DFT results

- Sc$_6$AsPS$_4$ [C2/m, monoclinic]: PBEsol density of states within about 0.4 eV of the Fermi level 0.424 states/eV per atom, shear modulus (Hill average) 62.39 GPa, Young's modulus (Hill average) 156.0 GPa, highest zone-centre vibration of the computed cell 342.7 cm⁻¹, energy of mixing from Sc3AsS2 and Sc3PS2 in the P-3m1 structure 1.375 meV/atom, Poisson's ratio (Hill average) 0.250
- stishovite (SiO$_2$), under uniaxial strain of -1% in the [100] direction: SCAN volume 7.7 Å³ per atom [measured: unstrained SiO2 (P42/mnm): volume 7.79 Å³/atom (diffraction)]
- rocksalt ZrC [Fm$\bar{3}$m, cubic], under uniaxial strain of -2% in the [111] direction: CHGNet 0.3.0 (machine-learned potential) lowest optical phonon at the zone centre (negative if imaginary) 190.9 cm⁻¹
- V$_5$Mo$_2$ [R$\bar{3}$m, rhombohedral]: HSE06 formation energy -0.09 eV per atom
- Hg4S3Se [P3m1]: PET-MAD-S 1.6 (machine-learned potential) elastic constant C44 10.63 GPa, Poisson's ratio (Hill average) 0.386, longitudinal speed of sound in a polycrystal 3.022 km/s, transverse speed of sound in a polycrystal 1.301 km/s, elastic Debye temperature 145.8 K
- Ti3Co2Ir3 [P-62m], -1.2% uniaxial strain along [0001]: r2SCAN+SOC volume 13.6 Å³ per atom
- AlBAsSb [Pmm2, orthorhombic]: PET-OMat-S (machine-learned potential) elastic Debye temperature 359.6 K
- TiRhCuGa [F$\bar{4}$3m, cubic], +1.2% isotropic strain within the (111) plane: r2SCAN lowest optical phonon at the zone centre (negative if imaginary) 103.3 cm⁻¹
- LiTiNO [Pmmn, orthorhombic]: PBEsol transverse speed of sound in a polycrystal 5.335 km/s, elastic Debye temperature 844.6 K
- Si$_3$Ge$_7$ [R3m, rhombohedral]: LDA mean electron effective mass 0.26 electron masses
- Sc$_4$Se$_3$STe$_2$ [C2, monoclinic], +1% isotropic strain within the (010) plane: HSE03+SOC calculated smallest direct gap 1.593 eV, energy relative to the unstrained cell 2.011 meV/atom, mean in-plane stress, positive in tension 1.197 GPa
- Ag$_5$Sn [P2/m, monoclinic]: HSE06 density of states within about 0.4 eV of the Fermi level 0.257 states/eV per atom
- AgCuCdGeS4 [I-4]: r2SCAN (remark: without LO-TO splitting) highest zone-center phonon frequency 367 cm⁻¹
- SrGa4Se7 [C2/c]: PBEsol transverse speed of sound in a polycrystal 1.761 km/s, elastic Debye temperature 193.7 K
- MgZn$_2$SeTe$_2$ [Imm2, orthorhombic], under +6.75% shear between [100] and [010]: TASK calculated smallest direct gap 3.111 eV
- GeS$_2$ [I$\bar{4}$2d, tetragonal], +3% isotropic strain within the (001) plane: r2SCAN (remark: without LO-TO splitting) highest zone-center phonon frequency 404 cm⁻¹
- Ga$_7$N$_2$P$_2$As$_3$ [R3m, rhombohedral], +0.75% isotropic strain within the (0001) plane: PET-OMat-S (machine-learned potential) volume 19.6 Å³ per atom
- W3MoSe8 [P-6m2], +1.2% biaxial strain in the (0001) plane: rVV10 lowest optical phonon at the zone centre (negative if imaginary) 14.44 cm⁻¹
- MgAg$_2$GeSe$_4$ [I$\bar{4}$2m, tetragonal]: HSE06 calculated smallest direct gap 1.190 eV
- MgHfAu$_2$ [Fm$\bar{3}$m, cubic]: AM05 density of states within about 0.2 eV of the Fermi level 0.484 states/eV per atom, mean Fermi velocity 6.614 10⁵ m/s
- Y$_3$Co$_2$Ga [P4/mmm, tetragonal], -0.75% isotropic strain within the (001) plane: r2SCAN strain normal to the (001) plane 0.509 %
- Cu$_2$CdSiSe$_2$Te$_2$ [Fmm2, orthorhombic]: MGGAC (remark: doubtful) mean electron effective mass 0.28 electron masses
- Ba$_2$Ag$_5$YSe$_5$S [Cm, monoclinic]: HSE06 mean electron effective mass 0.51 electron masses
- Pt$_7$Pd [Fm$\bar{3}$m, cubic]: PET-OMat-S (machine-learned potential) (remark: without LO-TO splitting) highest zone-center phonon frequency 200 cm⁻¹